| crystal | space group | system | measured | method | remark | result |
|---|---|---|---|---|---|---|
| KBiTi2O6 | P4/mmm | - | - | r²SCAN | doubtful | hole eff. mass (directional harmonic avg.) 1.533 m₀ |
| tantalum(IV) telluride | R-3m | uniaxial [11-20] strain of -1.5% | - | PBE+D3(BJ) | - | density of states within about 0.2 eV of the Fermi energy 0.644 states/eV per atom; average band velocity magnitude at EF 5.015 10⁵ m/s; E(ε) − E(0) 1.605 meV per atom; axial stress under uniaxial loading (tensile positive) -1.329 GPa |
| PtBe₁₂ | I4/mmm | - | - | PET-OMat-S (machine-learned potential) | - | Hill-averaged shear modulus GH 55.38 GPa; Hill-averaged Young's modulus 145.7 GPa; single-crystal elastic constant C11 298.5 GPa; single-crystal elastic constant C12 65.58 GPa; single-crystal elastic constant C13 43.37 GPa; single-crystal elastic constant C33 284.0 GPa |
| Ni₄FeYSe₈ | F-43m | - | - | PBE | - | volume 20.7 A^3/atom |
| rock salt lead monotelluride | Fm-3m | - | smallest direct gap 0.32 eV (rocksalt, 300 K, direct) | GW (G0W0 from PBE) | - | calculated lowest direct bandgap 0.990 eV |
| Sn₂CdMgO₄ | P4mm | - | - | r2SCAN+rVV10 | - | a 3.921 angstrom; cell length c 7.738 angstrom; crystallographic density Dx 6.115 g/cm³; average nearest-neighbor distance 2.134 angstrom |
| antifluorite Li2Se | Fm-3m | - | - | PBE+D2 | - | static dielectric constant 7.0 |
| Mo₅Ge₃ | I4/mcm | -1.6% biaxial strain parallel to (001) | - | r²SCAN | - | density of states within about 0.4 eV of the Fermi energy 0.619 states/eV per atom; E(ε) − E(0) 11.34 meV per atom; mean in-plane normal stress in the tension-positive convention -7.841 GPa |
| ReMo₂TiTe₈ | P-6m2 | - | - | rev-vdW-DF2 | - | volume 26.1 A^3/atom |
| N-phase sodium metaniobate | - | - | - | PBEsol | - | energy relative to the Cmcm phase -5.95 meV per atom |
| NaCl-type lanthanum monoarsenide | - | at p = 4 GPa | LaAs (Fm-3m) at ambient pressure: volume 29.09 Å³/atom (diffraction) | PBE | - | volume 28.2 A^3/atom |
| La2LuAlO6 | R-3 | -2.25% biaxial strain in the (0001) plane | - | PET-OMat-S (machine-learned potential) | - | E(ε) − E(0) 12.78 meV per atom; mean in-plane normal stress in the tension-positive convention -6.927 GPa |
| Ga₆As₃PSb₂ | P1 | - | - | HSE06@PBE | - | calculated VBM–CBM gap 0.95 eV |
| ordered Hg₀.₅Zn₀.₅S | P6₃mc | at p = 4.5 GPa | - | PET-MAD-S 1.6 (machine-learned potential) | - | volume 21.3 A^3/atom |
| TiNiTe4 | P2/m | - | - | PBE | - | density of states within about 0.2 eV of the Fermi energy 0.740 states/eV per atom |
| cesium titanium(IV) chloride | Fm-3m | - | - | GW (G0W0 from PBE) | - | calculated lowest direct bandgap 4.995 eV |